At the PET-OMAD-S (machine-learned potential) level, Si6C5Ge (space group Cm) ((010) biaxial strain, ε = -1.5%) shows a volume of 11.4 Å^3/atom.
According to GGA-PBEsol, Li6NBr3 (space group Fm-3m) has a theoretical smallest direct gap of 2.318 eV.
At the GGA-PBEsol level, a sheet of In2Ga2Se3Te (+0.75% biaxial strain in its plane) (remark: doubtful) shows an electron affinity (EA) of 4.23 eV.
At the r²SCAN level, Zn7SeSTe5 (space group Cm) shows a CBM effective mass of 0.13 m₀.
According to GGA-PBEsol, FeCoTe2 (space group Imm2) ((001) biaxial strain, ε = +2.4%) has a unit cell dimension a of 4.028 angstrom, a b-axis lattice constant of 10.45 angstrom, a c-axis length of 6.694 angstrom, a theoretical density of 8.724 g/cm^3, a mean NN distance of 2.534 angstrom and a shortest center-to-vertex distance in the Te coordination polyhedron of 2.552 angstrom.
According to GGA-PBEsol, NaLiFe2F6 (space group Amm2) (NM calculation) has a volume of 10.0 Å^3/atom.
At the GGA-PBE level, IrTe2 (space group P-3m1) shows a volume of 25.2 Å^3/atom. Experimentally, IrTe2 (C2) has a volume of 23.77 Å³/atom (100 K, diffraction).
At the SevenNet-0 (machine-learned potential) level, Li2CuO2 (space group C2/c) (-1.5% strain along the [100] axis, no transverse cell relaxation) shows an energy relative to the unstrained structure of 0.815 meV atom⁻¹ and a uniaxial stress (+ tensile, − compressive) of -1.657 GPa.
At the MS2 level, AuAlF4 (space group Cmmm) (remark: doubtful: it includes the strain energy of another functional's geometry) shows an E_form of -2.19 eV/atom.
According to Stillinger-Weber (force field), Cd2HgS2Se (space group P3m1) has an incompressibility of 60 GPa.
According to PBE+D3(BJ), In2SbI (space group P6_3mc) ((0001) biaxial strain, ε = -1%) has a unit cell dimension a of 4.547 angstrom, a c-axis length of 17.67 angstrom, a theoretical density of 5.021 g/cm^3, a mean NN distance of 2.920 angstrom, a shortest center-to-vertex distance in the I coordination polyhedron of 3.139 angstrom and a longest I bond length in the first coordination shell of 3.139 angstrom.
At the PBE+D3(BJ) level, CdZn3Te4 (space group Cm) (12 GPa) shows a directionally averaged hole effective mass (harmonic mean) of 0.205 m₀.
At the GGA-PBE level, CGeSi4 (space group Imm2) shows a density of states within about 0.2 eV of the Fermi energy of 0.068 states/eV per atom.
According to PBE+D3(BJ), BP (space group P6_3/mmc) has a theoretical band gap Eg of 0.00 eV. Measurements on BP (F-43m) find a band gap of 2.0 eV (298 K).
According to GFN1-xTB (tight binding), GeC5Si2 (space group Cm) (-1% uniaxial strain parallel to [100]) has an energy relative to the unstrained structure of 1.510 meV atom⁻¹ and a uniaxial stress (+ tensile, − compressive) of -4.879 GPa.
At the PBE+D3(BJ) level, AgCuF4 (space group P21/c) (+2.4% shear strain between [001] and [010]) shows an energy relative to the unstrained structure of -0.252 meV atom⁻¹ and a shear stress component of 0.157 GPa.
According to r2SCAN+rVV10, Cd2FeClBr5 (space group P3m1) has a magnetization M of 0.44 μB per atom.
According to GGA-PBEsol, Pt4SiGe3 (space group Pm) ((100) biaxial strain, ε = +2%) has a density of states within about 0.2 eV of the Fermi energy of 0.284 states/eV per atom, an energy relative to the unstrained structure of 8.124 meV atom⁻¹ and an average in-plane stress (σxx + σyy)/2 (tensile > 0) of 3.997 GPa.
At the GGA-PBEsol level, M'-YTaO4 (space group P2/c) (-1% uniaxial strain parallel to [010]) (remark: doubtful: the k-points may have missed a band edge, or a crossing of bands) shows a CBM effective mass of 1.73 m₀.
According to GGA-PBE, BaLaAu10 (space group Pmmm) has a volume of 22.2 Å^3/atom.
According to PBE+D3(BJ), HfZrSnSe6 (space group P3m1) (+2% biaxial strain in the (0001) plane, other dimensions held) has an energy relative to the unstrained structure of 8.118 meV atom⁻¹ and an average in-plane stress (σxx + σyy)/2 (tensile > 0) of 2.553 GPa.
According to CHGNet 0.3.0 (machine-learned potential), altaite (PbTe) (-1.5% uniaxial strain parallel to [111]) has a volume of 35.4 Å^3/atom. Experiment gives unstrained PbTe (Fm-3m) a volume of 33.60 Å³/atom (diffraction).
At the r²SCAN level, Pd3Ni3GeSi2 (space group P-6) (16 GPa) shows a theoretical band gap Eg of 0.00 eV.
According to WC, BiAs6 (space group C2/m) has a volume of 22.1 Å^3/atom.